cubic TiFe2Sn (Fm-3m, #225), using the TiRu2Sn cell parameters | rSCAN (remark: doubtful) | density of states within about 0.2 eV of the Fermi energy 1.164 states/eV per atom | Fermi-surface average of vF 1.817 10⁵ m/s | spin polarisation near the Fermi level -66.44 % | largest local magnetic moment (spin contribution) 2.570 μB
orthorhombic Zn2HfO4 (Imma, #74) | DFT (PBEsol) | bulk modulus B0 158 GPa
orthorhombic Y2SeSTe (Imm2, #44) | r2SCAN meta-GGA | Γ-point frequency of the computational cell's topmost phonon branch 263.6 cm^-1 | energy of mixing ΔE_mix (reference states: Y2Se2Te and Y2S2Te, both in space group Immm) 11.67 meV atom⁻¹
rhombohedral hafnium disulfide (R-3m, #166) | HSE06 hybrid DFT | computed minimum direct band gap 2.958 eV
rhombohedral SnPbS2 (R-3m, #166) | r2SCAN meta-GGA | lowest q = 0 optical phonon frequency ν_opt (minus sign if imaginary) -54.91 cm^-1
orthorhombic Ca2CdS3 (Immm, #71) | r2SCAN+D3(BJ)-ATM | formation energy -1.70 eV/atom
orthorhombic LaMnSi2 (Cmcm, #63) | HSE06 hybrid DFT | net spin moment 0.98 μ_B/atom [experiment: saturation moment per atom = 0.45 μB (powder, 4.2 K, magnetisation extrapolated to infinite field)]
orthorhombic Au3Cu5 (Cmmm, #65), at 12 GPa | r2SCAN meta-GGA | maximum distance from Au to its first-shell neighbors 2.746 angstrom | ΔV/V0 -6.150 %